{"formula": "Ni3Mo2P", "sg": "No. 194", "xc": "PBE", "cell volume per atom [Å³ per atom]": 12.0}
{"formula": "ThGeSe", "sg": "I4/mmm", "case": "+1.2% uniaxial strain along [100]", "xc": "PBEsol", "cell volume per atom [Å³ per atom]": 23.5}
{"formula": "Hf2WMo2C5", "sg": "R-3m", "case": "-2% biaxial strain in the (0001) plane", "xc": "PBEsol", "cell volume per atom [Å³ per atom]": 10.7}
{"formula": "NaPS3", "sg": "No. 12", "xc": "PBE", "cell volume per atom [Å³ per atom]": 25.2}
{"formula": "Al2InN3", "sg": "No. 36", "case": "+0.75% uniaxial strain along [001]", "xc": "r²SCAN", "cell volume per atom [Å³ per atom]": 12.0}
{"formula": "wurtzite CdS", "sg": "P63mc", "case": "+2.4% biaxial strain in the (0001) plane", "xc": "LDA", "cell volume per atom [Å³ per atom]": 24.3, "expt.": "unstrained CdS (P63mc): volume = 25.12 Å³/atom (diffraction)"}
{"formula": "ordered Sc0.5In0.5N", "sg": "No. 123", "xc": "PET-MAD-S 1.6 (machine-learned potential)", "cell volume per atom [Å³ per atom]": 12.0}
{"formula": "AlMo2Zr3N6", "sg": "No. 156", "case": "-3% uniaxial strain along [0001]", "xc": "PBEsol", "cell volume per atom [Å³ per atom]": 10.6}